## rutile chromium(IV) oxide (P4₂/mnm), initial structure: rutile
MACE-MPA-0 (machine-learned potential) results
mean atomic volume: 10.1 Å3/atom
measured: volume = 9.50 Å³/atom (diffraction)

## vacancy-ordered double perovskite rubidium hexachlorostannate(IV) (Fm3̄m)
HSE06@PBE results
computed electronic band gap: 3.83 eV
measured: optical gap = 4.42 eV (powder, diffuse reflectance)

## ordered In₀.₇₅Ga₀.₂₅As (R3m)
PBE results
lattice constant a: 4.303 angstrom
c-axis length: 42.18 angstrom
ρ_calc: 5.258 g cm⁻³
mean NN distance: 2.606 angstrom

## ordered GaTe₀.₅Se₀.₅ (P6̄m2)
r2SCAN+D3(BJ) results
heat of formation: -0.52 eV/atom

## ordered W₀.₇₅Mo₀.₂₅S₀.₇₅Se₁.₂₅ (P3m1), -3% [112̄0] uniaxial strain, lateral dimensions fixed
GFN1-xTB (tight binding) results
computed electronic band gap: 0.66 eV

## CaCdSn₂ (P4/mmm)
LAK results
remark: doubtful
mean Fermi velocity ⟨vF⟩: 7.497 10⁵ m/s

## ordered ZnGe₀.₂₅Si₀.₇₅N₂ (P4̄), ε_biax = +0.8% in the (110) plane
LDA results
strain energy Es: 1.732 meV/atom
⟨σ∥⟩ (tension positive): 3.537 GPa

## cubic perovskite lead(II) zirconate
LDA results
remark: doubtful: it includes the strain energy of another functional's geometry
heat of formation: -2.71 eV/atom

## S (elemental sulfur) (P3₁21)
GW (G0W0 from PBE) results
computed electronic band gap: 3.11 eV
measured: S (Fddd): band gap = 2.6 eV (300 K)

## matlockite (PbFCl) (P4/nmm), -3% biaxial strain in the (100) plane, other dimensions held
PBEsol results
mean NN distance: 2.649 angstrom
minimum first-shell coordination distance d_min of Cl: 3.005 angstrom
maximum first-shell bond length around chlorine: 3.484 angstrom

## SiGe₂N₄ (I4̄2d), ε_biax = -1% in the (001) plane
PBEsol results
lattice constant a: 6.664 angstrom
c-axis length: 6.687 angstrom
ρ_calc: 5.131 g cm⁻³
mean NN distance: 1.770 angstrom
minimum first-shell coordination distance d_min of N: 1.741 angstrom
maximum first-shell bond length around nitrogen: 1.844 angstrom

## BaTiO₃ (barium metatitanate) (Amm2), ε_biax = -1% in the (001) plane
PBE results
lattice constant a: 3.942 angstrom
lattice parameter b: 5.749 angstrom
c-axis length: 5.890 angstrom
ρ_calc: 5.801 g cm⁻³
mean NN distance: 2.067 angstrom
minimum first-shell coordination distance d_min of O: 1.850 angstrom
measured: BaTiO3 (Amm2): a = 3.981, b = 5.671, c = 5.69 Å (diffraction, on the paper's own axes); unstrained BaTiO3 (perovskite, P4mm): density = 6.02 g/cm³

## LaYSc2O6 (Cm), +2.25% uniaxial strain along [100]
PBEsol results
CBM effective mass: 1.45 m_e

## TiIrCo₂ (P4/mmm)
r²SCAN results
mean atomic volume: 12.3 Å3/atom

## ordered In₁.₅Al₀.₅O₃ (Cm)
SevenNet-0 (machine-learned potential) results
remark: doubtful: it relaxed to a cell whose proportions differ from the given one's by over 8%
lowest optical phonon frequency at Γ (imaginary shown as negative): 46.48 cm⁻¹

## BaSr2Nb3O9 (P4/mmm), +0.8% biaxial strain in the (110) plane
PBEsol results
⟨σ∥⟩ (tension positive): 2.446 GPa

## juangodoyite (Na₂CuC₂O₆)
PBE results
magnetization M: 0.09 μB/atom

## Fe₈Ni₄P₅ (I4/m)
PBE results
magnetization M: 0.55 μB/atom

## Mn₂PbP₂ (P6₃/mmc)
LDA results
magnetization M: 0.95 μB/atom

## TaNbSe₅ (Cm)
LDA results
hole effective mass mh* harmonically averaged over directions: 1.115 m_e

## ordered CdSe₀.₅Te₀.₅ (P3m1)
SevenNet-l3i5 (machine-learned potential) results
compression modulus: 37 GPa

## B1 chromium(III) nitride
PBEsol results
remark: not the ground state
DOS near EF (about ±0.2 eV): 1.259 states/eV per atom
mean Fermi velocity ⟨vF⟩: 2.161 10⁵ m/s
DOS spin polarization near EF: 69.02 %
largest single-site spin moment (m_max): 2.216 Bohr magnetons
measured: ordered moment = 2.4 μB (for Cr, in the orthorhombic phase below the Néel point, by neutron diffraction)

## ordered MoSe₀.₅Te₁.₅ (Pm)
PBE+D3(BJ) results
DOS near EF (about ±0.4 eV): 0.368 states/eV per atom

## WMoO₅ (I4mm)
PBE results
heat of formation: -1.90 eV/atom